Calculated properties

ScB7N8 [Cm], uniaxially strained by +3% along [010] by GFN1-xTB (tight binding) => calculated smallest direct gap 0.609 eV
hafnium tin sulfide HfSnS4 [P-4m2], under 3 GPa by r2SCAN+rVV10 => calculated electronic band gap 0.00 eV
WTiTe4, sheet by r2SCAN meta-GGA => electronic density of states near the Fermi level (within about 0.2 eV) 0.499 states/eV per atom
magnesium iron gallium oxide MgFeGaO4 [Ccc2] by PBE+U => net spin moment 0.00 μ_B/atom
yttrium silver oxide YAgO2 [P6_3/mmc], ε_biax = +2.4% in the (0001) plane by DFT (PBE) => V/N 17.4 Å3/atom
θ-CuGa2, (001) plane strained biaxially by -2.25%, remaining dimensions unchanged by MACE-MPA-0 (machine-learned potential) => strain energy 8.399 meV atom⁻¹, average in-plane stress (tensile positive) -4.082 GPa
copper tin oxide CuSnO2 [I4mm] by MACE-MPA-0 (machine-learned potential) => V/N 16.2 Å3/atom
In2Al2P3Sb [Cmm2], P2 order by PET-MAD-S 1.6+D3(BJ) (machine-learned potential) => relative energy vs. Cmm2 ordering 1.187 meV atom⁻¹
Li2MnNiO4 [Imma] by r2SCAN meta-GGA => net spin moment 0.12 μ_B/atom
Ga4Te2SeS [P3m1] by PBE0 => calculated smallest direct gap 1.798 eV
B3Al4NAs6 [R3m] by DFT (PBEsol) => calculated electronic band gap 0.00 eV
Zr5CN4 [R-3m] by DFT-LDA => V/N 11.8 Å3/atom
ordered Hf0.25Zr0.75O2 [C2/m], uniaxially strained by -1.5% along [010] by DFT (PBEsol) => V/N 12.6 Å3/atom
Ca3SiO [Imma] by WC (remark: doubtful: the gap is so narrow that the bands may be crossed or inverted) => calculated smallest direct gap 0.023 eV [experiment: band gap 0.87 eV (powder, diffuse reflectance)]
C15 ZrV2 [Fd-3m], ε_biax = +0.5% in the (110) plane by SCAN => electronic density of states near the Fermi level (within about 0.2 eV) 1.914 states/eV per atom, strain energy -0.119 meV atom⁻¹, average in-plane stress (tensile positive) -0.370 GPa
barium strontium titanium oxide BaSrTi2O6 [P4/mmm] by r2SCAN+rVV10 => calculated smallest direct gap 2.334 eV [experiment: BaSrTi2O6 (alloy, Pm-3m): smallest direct gap 3.96 eV (film, optical transmittance)]